Calculated properties

Experimentally, FeS2 (Pnnm) has a highest zone-centre phonon of 455 cm⁻¹ (Raman scattering).
Task: estimate the DFT (PBEsol) result for marcasite FeS2 in Pnnm (remark: without LO-TO splitting).
Answer: top zone-centre optical mode 482 cm-1

In the lab, unstrained TiO2 (anatase, I41/amd) shows a smallest direct gap of 3.98 eV (experiment quoted from earlier work).
Q: What does GFN1-xTB (tight binding) give for anatase TiO2 in #141 (+4.5% biaxial strain in the (110) plane)?
A: The calculated minimum direct band gap is 1.752 eV.

Q: What does DFT (PBEsol) give for tetragonal Li2Zn2AsP in #115 (1 + 1 superlattice)?
A: The average electron effective mass is 0.29 m0.

Task: estimate the DFT (PBEsol) result for MgZnTe2 in P-4m2.
Answer: V/N 30.6 Å3/atom

Q: What does DFT (PBE) give for trigonal AlB2N2P in #156 (+1.5% biaxial strain in the (0001) plane)?
A: The V/N is 10.0 Å3/atom.

Experimentally, BeO (P63mc) at ambient pressure has a bulk modulus of 220.1 GPa (298 K, isothermal).
Task: estimate the DFT (PBEsol) result for alpha-BeO (at 10 GPa).
Answer: bulk modulus K 256 GPa

As measured, Cu2O (cuprite, Pn-3m) at ambient pressure has a highest zone-centre phonon of 605 cm⁻¹ (single crystal, infrared reflectance with Kramers-Kronig transformation).
Q: What does DFT (PBEsol) give for cuprite (Cu2O) (at 20 GPa) (remark: without LO-TO splitting)?
A: The top zone-centre optical mode is 790 cm-1.

Q: What does PET-OMAD-S (machine-learned potential) give for antifluorite Li2Se?
A: The Poisson's ratio νH in the Hill approximation is 0.214, the polycrystalline longitudinal elastic wave velocity vl is 4.730 km s⁻¹, the transverse sound velocity vt of the polycrystalline aggregate is 2.853 km s⁻¹ and the elastic Debye temperature θD is 361.5 K.

Q: What does DFT (PBEsol) give for tetragonal AlB2P2As in #119 (+0.5% uniaxial strain along [001]) (remark: without LO-TO splitting)?
A: The top zone-centre optical mode is 693 cm-1.

Q: What does PET-OMAD-S (machine-learned potential) give for AgMgPdSn in F-43m?
A: The bulk modulus K is 98 GPa.

Task: estimate the PBE0 result for trigonal ordered Ga0.5Al0.5As in #156 (+2.4% uniaxial strain along [0001]).
Answer: calculated minimum direct band gap 2.122 eV

Task: estimate the RPBE result for tetragonal Hf2ZrTiN4 in #119.
Answer: electronic density of states near the Fermi level (within about 0.2 eV) 0.369 states/eV per atom

Task: estimate the DFT-LDA result for trigonal BeCdZnTe3 in #156.
Answer: reciprocal of the direction-averaged inverse hole effective mass 0.241 m0

Q: What does WC give for cubic Li in #229?
A: The ρ0λ averaged over transport directions is 9.373 10⁻¹⁶ Ω m².

Task: estimate the DFT (PBE) result for trigonal Zr2TaC2N in #164.
Answer: electronic density of states near the Fermi level (within about 0.2 eV) 0.278 states/eV per atom

Task: estimate the DFT (PBEsol) result for cubic ordered Sc0.75In0.25N in #221.
Answer: ρ 5.482 g cm⁻³, average nearest-neighbor distance 2.262 angstrom, length of lattice vector a 4.524 angstrom, average distance between Sc and its 6 nearest neighbours 2.262 angstrom and average distance between In and its 6 nearest neighbours 2.262 angstrom